Calculated properties

| Formula | Space group | System | Theory | Remark | Result | observed |
|---|---|---|---|---|---|---|
| wurtzite cadmium(II) oxide | - | (0001)-plane biaxial strain: -1% | PBE0 | - | calculated bandgap 1.77 eV | unstrained CdO (rocksalt, Fm-3m): band gap 0.84 eV (300 K, indirect) |
| monoclinic Nb2CoFeS2 | Pm | - | PET-OMat-S (machine-learned potential) | - | formation energy -0.38 eV atom⁻¹ | - |
| Ti2Ni | Fd-3m | at 4.5 GPa | PBEsol | doubtful: the average over energy may be far from the value at the Fermi level itself, and can even change the other way | electronic DOS in a window of about ±0.4 eV centered on the Fermi energy 1.437 states/eV per atom | - |
| trigonal HgMg2Te3 | P3m1 | - | PBE+D4 | - | harmonic average of the effective mass of holes over crystal directions 0.163 m_0 | - |
| orthorhombic AuSn8Sb | C222 | (001) plane strained biaxially by +1.5%, remaining dimensions unchanged | PBE | - | mean nearest-neighbour distance 2.970 angstrom; distance from gold to the closest atom in its first coordination shell 2.939 angstrom; first-shell Au bond distance (max.) 2.955 angstrom | - |
| 4H-carborundum | - | uniaxial strain ∥ [0001]: +1% | GW (G0W0@PBE) | - | calculated direct gap E_g,dir 4.282 eV | unstrained SiC (cubic, F-43m): smallest direct gap 6.0 eV (300 K) |
| Ge2Bi2Te5 | Cm | - | HSE06 | - | calculated bandgap 0.38 eV | - |
| diamond (carbon) | - | - | PET-MAD-S 1.6 (machine-learned potential) | - | empirically predicted hardness H_V 73.64 GPa; speed of sound (longitudinal, polycrystalline) 17.31 km/s; speed of sound (shear waves, polycrystal) 11.72 km/s; θ_D^el 2142 K | Vickers hardness 10000 kgf/mm² (diamond, CVD diamond), longitudinal speed of sound 18.15 km/s (295 K, Voigt-Reuss-Hill average of measured elastic constants), transverse speed of sound 12.8 km/s (diamond), Debye temperature 1860 K (diamond, 3-layer polytype, calorimetric, fitted where Cm = half of 3R) |
| hexagonal TiMo2ReTe8 | P-6m2 | under 1 GPa pressure | rev-vdW-DF2 | - | ΔV/V -2.700 % | - |
| monoclinic Sb2FeAlO6 | C2/m | - | HSE06 | - | calculated bandgap 0.00 eV | - |
| CoNi3Si8 | C2/m | +0.5% uniaxial strain along [010] | PET-MAD-S 1.6 (machine-learned potential) | - | atomic volume 12.8 Å3/atom | - |
| hexagonal cesium manganese triiodide | P6_3/mmc | (0001) plane strained biaxially by +3%, remaining dimensions unchanged | PBE | - | calculated bandgap 1.92 eV | - |